## PtF4 (space group Fdd2)
rev-vdW-DF2 results
remark: not checked against measurements; has imaginary modes
ΔH_f: -1.30 eV/atom
measured: formation enthalpy = -681.2 kJ/mol (at 298 K, by solution calorimetry)

## AlCl3 on amorphous Si3N4 (4.3 F and 4.3 NH per nm²), coverage 0.86 per nm², intact
r2SCAN+rVV10 results
remark: one small patch, and a learned potential made the glass; the surface is metastable, as it has a lower form
net Bader charge of the adsorbate: 0.01 e
change in vacuum level on adsorption: 1.41 eV

## gas-phase reaction W(NtBu)2(NMe2)2 + NH3 → W(NtBu)2(NH2)(NMe2) + HNMe2
ωB97M(2)//PBE0-D3(BJ) results
remark: not checked against measurements
298 K reaction enthalpy: 16.8 kJ/mol

## 4H-silicon carbide, complex of a Si monovacancy and Cl incorporated on the C sublattice, 4H polytype, charge +1, spin 1, on the hexagonal site of Si and the quasi-cubic site of C, about Cs symmetry, nucleus: Si with 4 C at 1.83 to 1.91 Å, 3.18 Å from the atom with the most spin, mean of 2 alike
HSE06 hybrid DFT results
spin-up minus spin-down electron count in the atom's Voronoi cell: 0.003 electrons
spin-up minus spin-down s occupation in the atom's PAW sphere: -0.002 electrons
l = 1 component of the spin population in the atom's PAW sphere: -0.005 electrons
d-projected spin magnetization within the atom's PAW sphere: 0.006 electrons

## one Cu atom on free-standing single-layer h-BN with one missing B atom, under 6% biaxial tensile strain, where it lands, in a periodic sheet of 71 atoms
r2SCAN+rVV10 results
highest occupied level relative to vacuum on the atom side: -6.11 eV
LUMO energy relative to the vacuum level on the atom's side: -5.08 eV

## Mg/Ta co-substituted anatase TiO2 with 4 Mg and 8 Ta on the Ti sublattice per 12 f.u., lowest arrangement found, stress-free, space group P-1
DD-PBE0 on r2SCAN+rVV10 geometries results
remark: not checked against measurements
calculated band gap E_g: 5.49 eV

## polar orthorhombic (Pca21) HfO2 with Sn on 6.25% of the cation sites, stress-free, one quasi-random Hf30Sn2O64 cell, uniform polarization reversal through the tetragonal structure
r2SCAN+rVV10 results
V/N_cation at the transition state: 33.30 Å^3
calculated band gap E_g (at the transition state): 4.68 eV

## La3ZrSb5 (space group P63/mcm), r2SCAN structure
r2SCAN+SOC results
remark: without dispersion, so weakly bound layers or chains may lie too far apart
ρ₀λ product along a (constant mean free path approximation): 85.4 ×10⁻¹⁶ Ω m²
ρ₀λ product along c (constant mean free path approximation): 20.2 ×10⁻¹⁶ Ω m²
ρλ (constant λ, from direction-averaged σ): 41.2 ×10⁻¹⁶ Ω m²

## cadmium telluride (space group F-43m), coherent twin interface on the (111) plane, a rotation twin, repeated every 34 Å
HSE06 on r2SCAN geometries results
remark: not checked against measurements; a shift away from the gap comes only from the repetition
calculated BGN: -0.004 eV
VBM shift relative to the perfect crystal: 0.001 eV
E_CBM − E_CBM(perfect crystal): 0.005 eV

## clean NiAl(110), F atom (bonded to 2 Al of the surface; one of 2 alike) of reacted NF3 (split into N (on Al and Ni) and 3 × F (on Al)), coverage 1.08 per nm²
RPBE ΔSCF on r2SCAN+rVV10 geometries results
remark: its lab check passed, but had no case like this; other products may be lower
F 1s BE (vs. E_F, one-point calibration to experiment): 685.04 eV

## zinc-blende indium phosphide (space group F-43m), Si incorporated on the P sublattice, net spin 1 μB at charge 0 and 0 μB at charge -1
HSE06 + one-dimensional multiphonon theory results
remark: from an extrapolated curve; near or past the s-wave limit, so it only shows fast capture; such values missed their lab check badly, and real capture can be far faster
hole capture cross-section σ_p at 300 K via direct multiphonon emission, defect charge q = -1 before capture: 6.5e-13 cm²
hole capture cross-section σ_p at 150 K via direct multiphonon emission, defect charge q = -1 before capture: 1.1e-12 cm²
hole capture cross-section σ_p at 450 K via direct multiphonon emission, defect charge q = -1 before capture: 4.5e-13 cm²
direct multiphonon hole capture coefficient at 300 K for the defect in charge state -1: 9.2e-06 cm³/s
E_a of the hole-capture cross-section σ_p(T) around 300 K (initial charge state q = -1): -0.02 eV

## HfZrO4 (space group Pc), F on O's site next to interstitial H, polar orthorhombic phase, Hf and Zr in alternate (001) planes, charge 0, at a 3-fold site of O, C1 symmetry, local vibrational mode: the 3rd highest of 3
HSE06 at r2SCAN's lattice results
harmonic wavenumber for a supercell of 96 lattice sites with single-k-point sampling: 1073 cm^-1

## MoBr on the Si-terminated tetragonal MoSi2(112) surface at an initial O coverage of 12.1 atoms/nm², 1.24 nm² cell
rev-vdW-DF2 results
remark: this method missed its lab check on clean surfaces; the surface itself rearranges; the layer rearranges into a higher form than its reference, and a lower one may exist; the layer has a lower arrangement that the search missed; may include a further rebuilding of the surface
formation energy, ΔE_form, using solid Mo, HBr gas and H2 gas as references: 0.07 eV
ΔE_ads relative to the clean surface (positive = weaker adsorption): 1.62 eV

## the gas-phase dissociation SnCl2(AsH3) → SnCl2 + AsH3
r2SCAN-D4//ωB97X-D3(BJ) results
remark: not checked against measurements
0 K bond dissociation energy: 0.35 eV

## atomic O on O-precovered Rh(211) (15.0 O/nm²), 1.07 nm² cell
r2SCAN+rVV10//rev-vdW-DF2 results
remark: the same calculation in rev-vdW-DF2 missed its lab check on clean surfaces; the search may have missed a lower arrangement of the layer; the slab's lower magnetic state isn't used
formation energy ΔE_f with respect to gaseous H2O and H2: 1.96 eV
ΔE_ads relative to the clean surface (positive = weaker adsorption): 1.85 eV

## reaction Mo(N(CH3)2)2* → Mo(CH3NCH2)(N(CH3)2)* + H* on Mo(321)
harmonic transition-state theory on r2SCAN+rVV10//rev-vdW-DF2 results
remark: the same calculation in rev-vdW-DF2 missed its lab check on barriers
log10(k_f/s⁻¹) at 200 °C: 7.4
log10(k_f/s⁻¹) at 300 °C: 8.3
log10(k_f/s⁻¹) at 400 °C: 8.9
base-10 logarithm of the per-site reverse rate constant in s⁻¹ at 300 °C and unit coverages: -1.0

## amorphous Si3N4 film surface (4.3 NH2/nm² and 4.3 NH/nm²) against amorphous SiO2 film surface (4.1 OH/nm²), initial uptake of HfCl4 after the inhibitor butanal (100 Pa; a full layer wherever it stays), precursor at 10 Pa
transition-state theory on HSE06-D3(BJ)//r2SCAN+rVV10 (no better than guessing on published processes) results
remark: r2SCAN+rVV10 missed its lab check on sticking probabilities; first steps on ideal surfaces, not a film's selectivity; one patch of a glass that a learned potential made; the slab has a lower form; this approach missed its lab check on selectivity
difference in log10 uptake rate between Si3N4 and SiO2 (150 °C, first minus second): 0.0
difference in log10 uptake rate between Si3N4 and SiO2 (250 °C, first minus second): 0.0
difference in log10 uptake rate between Si3N4 and SiO2 (350 °C, first minus second): 0.0

## polar o-phase (Pca21) ZrO2 (100) film with 4 layers of metal ions and vacuum on both sides, polar axis c, bare
r2SCAN on r2SCAN+rVV10 geometries results
remark: not checked against measurements; it may have no barrier to the lower form; only metastable
surface formation energy (mean of both faces): 1.89 J/m2
ΔE_tot w.r.t. the bulk P21/c phase: 807.8 meV per cation
size of the vacuum-level shift from one face to the other: 0.34 eV

## iridium oxide (space group P42/mnm), Al incorporated on the O sublattice
r2SCAN meta-GGA results
remark: not checked against measurements
heat of solution of aluminum (references: bulk Al, O2): 2.05 eV

## (010)-oriented monoclinic HfO2 between two (001)-oriented TiN electrodes with O added at an areal density of 3.7 nm⁻², added Si atom (bonded to 1 O at 1.67 Å and 3 N at 1.76 to 1.84 Å; 0.4 Å outside the electrode's outer plane) at Si on Ti's site (0.4 Å outside the electrode's outer plane) in a stack
r2SCAN meta-GGA results
remark: one small model of the interface
silicon net charge from Bader partitioning of the ground-state density: 3.13 e

## Ga and Gd co-doped wurtzite AlN (12.5% and 12.5% of cation sites, respectively), stress-free, one quasi-random Al36Ga6Gd6N48 cell
r2SCAN+rVV10 results
N effective coordination number: 3.7
d_mean(N), bond length: 1.922 Å

## Zn and Ge co-doped wurtzite AlN (16.7% and 16.7% of cation sites, respectively), stress-free, one quasi-random Al32Zn8Ge8N48 cell
DFT (PBEsol) results
clamped static relative permittivity perpendicular to the c axis: 9.29
ε_33^S (static): 10.54

## gaseous GaMe2(NHtBu), name: (tert-butylamido)dimethylgallium
ωB97M-V without VV10//ωB97X-D3(BJ) results
remark: not checked against measurements
electronic contribution to the mean static polarizability: 17.0 Å^3

## the reaction Ti(CH3CH(CH3)O)* → Ti* + CH3CH(CH3)O* on N/Ti-terminated TiN(100)
harmonic transition-state theory on rev-vdW-DF2 results
remark: this method missed its lab check on barriers
log10(k_f/s⁻¹) at 200 °C: -2.8
log10(k_f/s⁻¹) at 300 °C: -0.1
log10(k_f/s⁻¹) at 400 °C: 1.8
base-10 logarithm of the per-site reverse rate constant in s⁻¹ at 300 °C and unit coverages: 10.2

## gaseous [GaI3]2, name: gallium triiodide dimer
binary-encounter-Bethe (BEB) theory on Hartree-Fock orbitals with an ωB97M-V threshold results
remark: not checked against measurements
total electron-impact ionization cross section at 10 eV: 0.190 Å²
total electron-impact ionization cross section at 12 eV: 2.88 Å²
total electron-impact ionization cross section at 15 eV: 9.38 Å²
total electron-impact ionization cross section at 20 eV: 18.4 Å²
total electron-impact ionization cross section at 30 eV: 28.2 Å²
total electron-impact ionization cross section at 50 eV: 33.9 Å²

## H interstitial in 4:2:3 (In:Ga:Zn) amorphous In-Ga-Zn oxide, charge 0, with H bonded to Zn at 1.78 Å, and 2.09 Å from the nearest O
r2SCAN meta-GGA results
remark: a learned potential made the glass
Bader charge on H: -0.06 e

## Ge (Fd-3m) with Tl on 3.12% of the Ge sites (1.4×10²¹ cm⁻³), periodic array of neutral dopants, at the undoped r2SCAN lattice, no spin-orbit coupling, conduction band edge taken at L
TASK on r2SCAN geometries results
remark: the same calculation in HSE06 missed its lab check
Burstein–Moss shift of the undoped host at the same hole concentration in the rigid-band approximation: 0.974 eV
optical effective mass of the undoped host at the same hole concentration in the rigid-band approximation: 0.297 m0
unscreened plasma energy E_p for an equal density of holes in the frozen band structure of the undoped crystal: 2.52 eV

## surface reaction CH3CHNHCH3_ads → CH3CNHCH3_ads + H_ads on single-crystal Ru(10-15)
optB88-vdW//rev-vdW-DF2 results
remark: not checked against measurements
ΔE of reaction with adsorbates at infinite separation: -0.04 eV

## one K atom on free-standing pristine monolayer 1H-WSe2, at the transition state for passing through
r2SCAN+rVV10 results
distance from the sheet's mid-plane: 0.23 Å
Bader charge on the K atom: 0.58 e
Hirshfeld magnetic moment of K: 0.04 Bohr magnetons
total magnetisation: 1 Bohr magnetons
shortest K–W interatomic distance: 2.35 Å
shortest K–Se interatomic distance: 2.62 Å

## gaseous FeH(CO)3, name: tricarbonylhydridoiron
r2SCAN-D4//ωB97X-D3(BJ) results
remark: not checked against measurements; the double hybrid and the other functionals disagree; a ground state's spin is unsure
adiabatic electron affinity EA_ad: 1.93 eV

## gaseous MnBr2⁺, quintet, cation of: manganese dibromide
ωB97X-D3(BJ) results
harmonic normal-mode frequency no. 1 of 3 counted from the lowest: 78 cm^-1
harmonic normal-mode frequency no. 2 of 3 counted from the lowest: 260 cm^-1
harmonic normal-mode frequency no. 3 of 3 counted from the lowest: 286 cm^-1

## amorphous oxide with a metal composition of In:Ga:Zn = 2:2:1, O atom (bonded to 1 In and 2 Ga at 1.85 to 2.15 Å), defect-free, quenched sample 4
r2SCAN meta-GGA results
remark: such values missed their lab check; a learned potential made the glass
¹⁷O quadrupole coupling constant (C_Q): 5.77 MHz
η (EFG): 0.60